Calculated properties

r²SCAN+rVV10 predicts that WPt3S8 (No. 164) has a density of 7.489 g/cm³, a mean distance to the nearest neighbour of 2.395 Å, a lattice constant a of 3.478 Å, a lattice constant c of 21.70 Å and a mean distance from the W site to its 6 nearest neighbours of 2.457 Å. r²SCAN+SOC gives L10 NiFe (No. 123) (sheared by +1.2% between the [001] and [100] axes) a density of states within about 0.2 eV of the Fermi level of 0.637 states/eV per atom, a largest spin moment on one atom of 2.925 μB and a largest orbital moment on one atom, in size of 0.043 μB. Experiment gives unstrained Fe0.5Ni0.5 (alloy, Fm-3m) an ordered moment of 2.54 μB (single crystal, for Fe, 300 K, disordered, neutron scattering). PET-MAD-S 1.6 (machine-learned potential) predicts that CaHfV2O8 (I-4m2) has a lowest optical phonon at the zone centre (negative if imaginary) of 85.52 cm⁻¹, a mean lattice thermal conductivity at 300 K of 5.092 W/(m K), a lattice thermal conductivity across the c axis at 300 K of 4.340 W/(m K), a lattice thermal conductivity along the c axis at 300 K of 6.595 W/(m K) and a mean lattice thermal conductivity at 300 K with a single isotope of each element of 5.103 W/(m K). GGA-PBEsol predicts that Na2SrSnCl6 (No. 146) has a calculated smallest direct gap of 3.696 eV. GGA-PBEsol gives Ta3In (Pm-3n) a volume of 18.2 Å³ per atom. TASK predicts that KC2N2Br (C2/m) has an electron effective mass of 2.35 electron masses. HSE gives Zr4AuAlN2 (P-6m2) a calculated band gap of 0.00 eV. HSE predicts that Lu4C2SbAs (No. 187) (remark: doubtful: it includes the strain energy of another functional's geometry) has a formation energy of -0.85 eV per atom. HSE gives zincblende manganese monotelluride a calculated band gap of 1.68 eV. In experiments on MnTe (zincblende, F-43m), the band gap is 3.18 eV (film, 10 K). PET-OMat-S (machine-learned potential) gives RhGa3 (Pm-3m) a formation energy of -0.16 eV per atom. Measurements on RhGa3 (P42/mnm) find a formation enthalpy of -179.6 kJ/mol, or -0.4654 eV/atom (powder, high-temperature direct synthesis calorimetry). LDA gives TiCo2Ge (No. 225) (biaxial ε_∥ = +2%, (110) plane) a density of states within about 0.2 eV of the Fermi level of 0.910 states/eV per atom, a mean Fermi velocity of 1.833 10⁵ m/s, a spin polarisation near the Fermi level of -16.40 %, a largest spin moment on one atom of 0.709 μB, an energy relative to the unstrained cell of 9.375 meV/atom and a mean in-plane stress, positive in tension of 6.143 GPa. LDA predicts that Ba2TiSnO6 (No. 38) has a calculated smallest direct gap of 2.630 eV.